Simulation summary

[PBE+D3(BJ)] cuprite (cuprous oxide), +1.5% uniaxial deformation along [001] (remark: without LO-TO splitting): highest optical phonon frequency at Γ = 646 1/cm; vs experiment: unstrained Cu2O (Pn-3m): highest zone-centre phonon = 79 meV, or 637 cm⁻¹ (Γ4- (Γ15-) mode)
[GGA-PBEsol] Hf2NbC2N (I4mm) (remark: without LO-TO splitting): highest optical phonon frequency at Γ = 624 1/cm
[MEAM (force field)] gamma-titanium aluminide (P4/mmm), +3% biaxial strain parallel to (001) (remark: without LO-TO splitting): highest optical phonon frequency at Γ = 375 1/cm
[SevenNet-l3i5 (machine-learned potential)] ZrPtGe (F-43m), -3% [110] uniaxial strain, lateral dimensions fixed (remark: without LO-TO splitting): highest optical phonon frequency at Γ = 200 1/cm
[PET-OMat-S (machine-learned potential)] TiWN2 (P-6m2), on the lattice of HfWN2 (remark: without LO-TO splitting): highest optical phonon frequency at Γ = 539 1/cm
[DFT-LDA] hcp Hf (P63/mmc), at 6 GPa (remark: without LO-TO splitting): highest optical phonon frequency at Γ = 129 1/cm
[DFT-LDA] HgZnSeTe (R3m) (remark: without LO-TO splitting): highest optical phonon frequency at Γ = 182 1/cm
[GGA-PBEsol] alpha-Zr2N2S, under an applied pressure of 8 GPa (remark: without LO-TO splitting): highest optical phonon frequency at Γ = 626 1/cm
[GGA-PBEsol] indium nitride (remark: without LO-TO splitting): highest optical phonon frequency at Γ = 561 1/cm; vs experiment: InN (F-43m): highest zone-centre phonon = 457 cm⁻¹ (film, Raman scattering)
[DFT-LDA] AlH3 (R-3c), at 1.5 GPa (remark: without LO-TO splitting): highest optical phonon frequency at Γ = 1955 1/cm
[GGA-PBEsol] Ge5Si (I-4m2) (remark: without LO-TO splitting): highest optical phonon frequency at Γ = 390 1/cm
[PET-MAD-S 1.6 (machine-learned potential)] hcp lutetium, under an applied pressure of 4 GPa (remark: without LO-TO splitting): highest optical phonon frequency at Γ = 122 1/cm